DFT results

- CoAu2(CN)8·8H2O (space group P-1, triclinic): r²SCAN+rVV10 shifted to the HSE06 gap n(0) 1.61, high-frequency dielectric constant ε∞ 2.59, RI at 589 nm 1.63, birefringence Δn at long wavelengths 0.206, Δn(589 nm) 0.219, Abbe number (νd) 45
- Tl2Hg3Se4 (space group C2/c): HSE06 hybrid DFT calculated direct gap Eg^dir 1.91 eV, calculated E_gap with SO coupling 1.75 eV, calculated Eg^dir (with SOC) 1.86 eV; vs observed: optical gap 1.57 eV (at an unstated temperature)
- Ca8Ru3N8 (space group C2/m, monoclinic): r2SCAN meta-GGA avg. Bader vol. (Ca) 13.0 Å^3, avg. Bader vol. (Ru) 24.1 Å^3, avg. Bader vol. (N) 16.9 Å^3
- Hf4MnN2 (space group Cmcm, orthorhombic): r2SCAN meta-GGA atomic volume 14.7 Å³ per atom
- SrRh4Sb12 (space group Im-3, cubic): r2SCAN meta-GGA unscreened plasma frequency 1.86 eV, √⟨v_F²⟩ 2.49 ×10⁵ m/s, product of electrical resistivity ρ and carrier mean free path λ 39.4 ×10⁻¹⁶ Ω m²
- HfZrTiNi2Pd2As4 (space group Pm, monoclinic): r2SCAN meta-GGA unscreened plasma frequency 1.11 eV, √⟨v_F²⟩ 2.27 ×10⁵ m/s, product of electrical resistivity ρ and carrier mean free path λ 99.4 ×10⁻¹⁶ Ω m², minimum plasma energy ħω_p 0.86 eV, Drude plasma energy (maximum over directions) 1.23 eV, ρλ product along the best axis 82.8 ×10⁻¹⁶ Ω m²
- La2Ni3PdSb4 (space group P-4m2, tetragonal): r2SCAN meta-GGA La 5d electron count per atom (filled states) 2.3, centroid of the occupied La 5d PDOS (EF = 0) -2.74 eV, La 4f electron count per atom (filled states) 0.2, centroid of the occupied La 4f PDOS (EF = 0) -1.76 eV, Ni 3d electron count per atom (filled states) 9.0, centroid of the occupied Ni 3d PDOS (EF = 0) -1.92 eV
- NiRh9Pt2 (space group P4/mmm): r2SCAN meta-GGA D(EF) with spin-orbit interaction 1.23 per eV per atom, cohesive energy per atom with spin-orbit coupling (SOC) 5.18 eV/atom
- GaZr3N2 (space group P63/mmc, hexagonal): r2SCAN meta-GGA reflectivity (450 nm) 60 %, reflectivity (550 nm) 64 %, reflectivity (633 nm) 59 %, reflectivity (650 nm) 59 %
- Ca3Cu2Zn2Si4 (space group Immm, orthorhombic): r2SCAN meta-GGA modulus of rigidity (G) 47.3 GPa, Young's modulus 117 GPa, lateral contraction ratio ν 0.24, ρ 3.94 g/cm^3, B 73.7 GPa, universal anisotropy index (5G_V/GR + KV/KR − 6) 0.21
- Ni2ZrTe3 (space group P21/m, monoclinic): r²SCAN+rVV10 Ni spin moment magnitude (with SOC) 0.29 μ_B, spin contribution to the total magnetic moment with SOC 0.75 μB per formula unit
- Ba4InP4 (space group P42/nmc): r²SCAN+rVV10 avg. Bader vol. (Ba) 29.5 Å^3, avg. Bader vol. (In) 18.7 Å^3, avg. Bader vol. (P) 39.6 Å^3
- FeB2O4 (space group P-1): GW (G0W0 from r²SCAN) calculated direct gap Eg^dir 3.11 eV, calculated E_gap with SO coupling 3.10 eV, VBM quasiparticle weight Z 0.65, Z factor at the conduction band edge 0.65
- ZrTiSbP (space group P-3m1, trigonal): r2SCAN meta-GGA Zr-4d N(EF) per eV per Zr atom 0.56, Ti-3d N(EF) per eV per Ti atom 0.52, Sb-5s N(EF) per eV per Sb atom 0.007, Sb-5p N(EF) per eV per Sb atom 0.054, P-3p N(EF) per eV per P atom 0.025
- CsAg3Cl6 (space group P1, triclinic): r²SCAN+rVV10 calculated bandgap 0.00 eV
- Au4InBiSb2 (space group I4/mmm), 121Sb Mössbauer spectrum: r2SCAN meta-GGA Sb isomer shift relative to InSb -1.91 mm/s, Sb Mössbauer quadrupole coupling constant e²qQ -0.92 mm/s